Calculated properties

crystal, symmetry, case, lab value, functional, volume [Å³/atom]
Pd4Hg2Pb5Se5, P4/mmm, -, -, r2SCAN meta-GGA, 24.5
ThRhGe3, I4mm, -, -, r2SCAN meta-GGA, 19.4
Bi2SI, R-3m, -, -, rev-vdW-DF2, 33.3
Zn3CsPI4, P3m1, -, -, r²SCAN+rVV10, 34.1
AlNa2BS4, I-42m, -, -, r2SCAN meta-GGA, 20.0
Nb2Cs2Se5S, P21, -, -, r²SCAN+rVV10, 29.8
AlZnYbH, P4/nmm, -, -, r2SCAN meta-GGA, 15.3
CsCaBr3, Pnma, -, -, r²SCAN+rVV10, 36.0
LiIO4, I-4, spin-unpolarized, LiIO4 (P21/c): volume 14.40 Å³/atom (diffraction), r2SCAN meta-GGA, 19.1
β-GaSe, P63/mmc, -, volume 24.13 Å³/atom (diffraction), vdW-DF-cx, 24.6
CdLi, Pm-3m, -, -, r2SCAN meta-GGA, 17.8
Al2Cu2Se3S, C2, -, -, r2SCAN meta-GGA, 20.7